According to r2SCAN, AgCuAl3 [P3m1] has a volume per atom of 16 Å³ per atom.
According to PBE, B2 TaMo has a volume per atom of 17 Å³ per atom.
At the EAM (force field) level, Mo3Ag [Pm-3m] shows a volume per atom of 18 Å³ per atom.
According to PBEsol, AuCu3-type ScGa3 has a volume per atom of 17 Å³ per atom. In the lab, it shows a volume of 17.17 Å³/atom (diffraction).
According to PBEsol, ScLiS2 [P3m1] has a volume per atom of 19 Å³ per atom.
According to PBEsol, Nb7Au [Im-3m] has a volume per atom of 17 Å³ per atom.
According to r2SCAN, fcc copper (-0.75% biaxial strain parallel to (001)) has a volume per atom of 11 Å³ per atom. When unstrained Cu (Fm-3m) is measured, the volume is 11.83 Å³/atom (diffraction).
According to r2SCAN, δ-TiCu has a volume per atom of 14 Å³ per atom. As measured, TiCu (P4/mmm) has a volume of 14.08 Å³/atom (diffraction).
At the PBEsol level, Li4ClF3 [Pm-3m] shows a volume per atom of 11 Å³ per atom.
At the PBEsol level, NbSiAs [P4/nmm] (at a pressure of 6 GPa) shows a volume per atom of 15 Å³ per atom. As measured, NbSiAs (P4/nmm) at ambient pressure has a volume of 16.04 Å³/atom (diffraction).
According to PBE, diplatinum silicide [I4/mmm] (at a pressure of 1.5 GPa) has a volume per atom of 16 Å³ per atom. In the lab, Pt2Si (I4/mmm) at ambient pressure shows a volume of 15.49 Å³/atom (diffraction).
According to r2SCAN, YSeH [P-6m2] (+1.6% uniaxial strain along [11-20]) has a volume per atom of 17 Å³ per atom.
At the PET-OMAD-S (machine-learned potential) level, TaMo2B6 [R-3m] shows a volume per atom of 9 Å³ per atom.
At the PBE+D3(BJ) level, magnesium monoxide [Fm-3m] (at a pressure of 6 GPa) shows a volume per atom of 9 Å³ per atom. Experiment gives MgO (Fm-3m) at ambient pressure a volume of 9.34 Å³/atom (diffraction).
At the LDA level, NaLiSe [F-43m] shows a volume per atom of 21 Å³ per atom.
At the r2SCAN level, TaMo2CN2 [P3m1] shows a volume per atom of 10 Å³ per atom.
According to PBEsol, TiVC2 [P4/mmm] has a volume per atom of 9 Å³ per atom.
At the PBEsol level, AlB2-type ScB2 [P6/mmm] shows a volume per atom of 10 Å³ per atom. In the lab, it shows a volume of 10.08 Å³/atom (diffraction).
According to LAK, ZrTa2C3 [P-3m1] has a volume per atom of 12 Å³ per atom.
At the revPBE+D3(BJ) level, hexagonal close-packed elemental lithium (uniaxial [0001] strain of -3%) shows a volume per atom of 17 Å³ per atom. As measured, unstrained Li (P63/mmc) has a volume of 21.34 Å³/atom (78 K, diffraction).
According to PBEsol, AgAl3 [I4/mmm] has a volume per atom of 16 Å³ per atom.
According to PBEsol, indium mononitride [F-43m] has a volume per atom of 16 Å³ per atom. As measured, InN (P63mc) has a volume of 15.39 Å³/atom (diffraction).
At the LDA level, ordered Si0.5Ge0.25Sn0.25 [P-4m2] (+2% biaxial strain parallel to (001)) shows a volume per atom of 24 Å³ per atom.
At the PET-OMat-S (machine-learned potential) level, red copper oxide [Pn-3m] (+0.5% biaxial strain parallel to (001)) shows a volume per atom of 13 Å³ per atom. Measurements on unstrained Cu2O (Pn-3m) find a volume of 12.97 Å³/atom (diffraction).
According to PET-OMAD-S (machine-learned potential), Hf2TiC3 [P-3m1] has a volume per atom of 11 Å³ per atom.
According to r2SCAN, C15 LaNi2 has a volume per atom of 16 Å³ per atom. Experimentally, LaNi2 (Fd-3m) has a volume of 16.29 Å³/atom (diffraction).
According to PBE, K2S [Fm-3m] (at 2 GPa) has a volume per atom of 31 Å³ per atom. In experiments on K2S (Fm-3m) at ambient pressure, the volume is 33.65 Å³/atom (diffraction).
According to r2SCAN, Sb2AlNAs2 [I-4m2] has a volume per atom of 24 Å³ per atom.
According to PBE, zinc-blende AlP [F-43m] (-1.5% biaxial strain in the (001) plane) has a volume per atom of 21 Å³ per atom.
At the PBEsol level, O1-lithium titanium disulfide (+0.8% biaxial strain parallel to (11-20)) shows a volume per atom of 15 Å³ per atom. Experiment gives unstrained LiTiS2 (P-3m1) a volume of 16.03 Å³/atom (diffraction).
At the PET-OMat-S (machine-learned potential) level, stishovite (silicon(IV) oxide) shows a volume per atom of 8 Å³ per atom. Experimentally, SiO2 (P42/mnm) has a volume of 7.75 Å³/atom (diffraction).
At the PET-OMAD-S (machine-learned potential) level, omega-phase titanium (at a pressure of 6 GPa) shows a volume per atom of 16 Å³ per atom. Measurements on Ti (P63/mmc) at ambient pressure find a volume of 17.66 Å³/atom (diffraction).